1. orthorhombic GaPrO3: HSE06 (remark: 4f levels left out) calculated Eg 5.6 eV
2. Zn2ZrO4 (space group P4322): HSE06 calculated Eg 4.7 eV
3. GdFeO3-type RhBiO3: HSE06 calculated Eg 1.7 eV [expt.: band gap = 1.3 eV (powder, diffuse reflectance)]
4. In3SbTe3 (space group I4_132): HSE06 calculated Eg 0.0 eV
5. MnCd3Te4 (space group Pmm2): HSE06 calculated Eg 2.0 eV
6. InNaGe2O6 pyroxene: DD-r²SCANH with spin-orbit coupling calculated Eg 6.0 eV
7. In2BaSb4 (space group Pnma): r²SCAN+rVV10 calculated Eg 0.4 eV [expt.: band gap = 0.1 eV (approximate)]
8. CdGeO3 (space group C2/c): r2SCAN calculated Eg 2.2 eV